Simulation summary

## wurtzite AlN (P63mc)
DFT-PBE results
atomic volume: 10.7 Å³/atom
experiment: volume 10.43 Å³/atom (diffraction)

## InAgSe (Pmmm, #47), at 15 GPa
DFT (r2SCAN) results
average DOS within approximately ±0.4 eV of the Fermi level: 0.344 states/eV per atom

## zinc-blende HfC (F-43m), -1.5% uniaxial strain along [001]
PET-OMat-S+D3(BJ) (machine-learned potential) results
elastic strain energy: 1.008 meV per atom
uniaxial stress (+ tensile, − compressive): -1.208 GPa

## TaNbAl6 (C2/m, #12), at 8 GPa
DFT (LDA) results
atomic volume: 14.4 Å³/atom

## 1T-titanium(IV) selenide, at 2 GPa
DFT (LDA) results
average DOS within approximately ±0.2 eV of the Fermi level: 0.324 states/eV per atom
average Fermi velocity: 4.003 10⁵ m/s

## TaRuIrCo (Pmmm, #47), +0.8% axial strain in the [100] direction
DFT (r2SCAN) results
longest center-to-vertex distance in the Ru coordination polyhedron: 2.702 Å
avg. transverse strain εT: -0.304 %

## CaMgNF (I-4m2, #119)
PET-MAD-S 1.6 (machine-learned potential) results
VRH shear modulus G: 54.70 GPa
Hill-averaged Young's modulus: 135.9 GPa
stiffness matrix element C11: 178.9 GPa
stiffness matrix element C12: 81.42 GPa
stiffness matrix element C13: 44.61 GPa
stiffness matrix element C33: 120.8 GPa

## KYCo2O6 (P4/mmm, #123)
MACE-MPA-0 (machine-learned potential) results
atomic volume: 11.0 Å³/atom

## indium mononitride (P-6m2, #187), initially WC-type
DFT (LDA) results
average DOS within approximately ±0.2 eV of the Fermi level: 0.162 states/eV per atom
average Fermi velocity: 4.123 10⁵ m/s
E − EWZ: 556.1 meV per atom

## Al2AsSb (P-4m2, #115)
DFT-PBE results
remark: doubtful
direction-averaged optical dielectric constant: 11.11
n_avg (long-wavelength limit, mean over directions): 3.334

## RbBe2BO3F2 (R32, #155)
HSE06@PBE results
calculated energy band gap: 7.66 eV
experiment: optical gap 7.75 eV (UV absorption edge)

## RbLaO2 (R-3m, #166)
DFT (LDA) results
lowest zone-centre optic mode frequency (negative when imaginary): 65.76 1/cm
direction-averaged optical dielectric constant: 3.875
n_avg (long-wavelength limit, mean over directions): 1.968
double refraction (ne − no): -0.163